Computed values

Calculations on Ca₃NbFe₂S₉ in P3̄m1 (in the unit cell of Sr₃NbFe₂S₉) with r2SCAN meta-GGA yield a mean nearest-neighbour distance of 2.501 Å and a mean Ca-site bond distance (CN = 12) of 3.372 Å. Calculations on NaBaCoH₆ in F4̄3m (applied [110]–[001] shear of +3.38%) with HSE06 hybrid DFT yield a mean nearest-neighbour distance of 1.789 Å, a shortest center-to-vertex distance in the Co coordination polyhedron of 1.546 Å and a longest Co–X distance (X = first-shell neighbor) of 1.549 Å. Calculations on AgMnInTe3 in Cm (spins 120° spiral) with DFT (PBEsol) yield a mean nearest-neighbour distance of 2.695 Å. Calculations on HfTa₂Se₄ in C2/m (in the unit cell of TiTa₂Se₄) with r2SCAN meta-GGA yield a mean nearest-neighbour distance of 2.606 Å and a mean Hf-site bond distance (CN = 6) of 2.664 Å. Calculations on Na₂AlGaSSe₃ in P1 (in the unit cell of Cu₂AlGaSSe₃) with HSE06 hybrid DFT yield a mean nearest-neighbour distance of 2.358 Å and a mean Na-site bond distance (CN = 4) of 2.698 Å. With DFT (PBEsol), we obtain for MnFe11Pt2Pd2 in Amm2 (-2.4% biaxial strain in the (100) plane, other dimensions held) a mean nearest-neighbour distance of 2.480 Å, a shortest center-to-vertex distance in the Pd coordination polyhedron of 2.490 Å and a longest Pd–X distance (X = first-shell neighbor) of 2.631 Å. Calculations on CaLa₂Ni₄Ga₂ in C2/m (applied [001]–[010] shear of +1.5%) with r2SCAN meta-GGA yield a mean nearest-neighbour distance of 2.568 Å, a shortest center-to-vertex distance in the Ga coordination polyhedron of 2.370 Å and a longest Ga–X distance (X = first-shell neighbor) of 2.540 Å. Experiment gives HgI2 (Cmc21) a = 4.734, b = 7.408, c = 13.943 Å (on the paper's own axes). With r2SCAN+D3(BJ), we obtain for yellow HgI₂ in Cmc2₁ (remark: doubtful) a mean nearest-neighbour distance of 2.658 Å, a unit-cell edge length a of 4.679 Å, a cell parameter along the b axis of 7.477 Å and a d_avg (I site to first-shell neighbours) of 2.659 Å.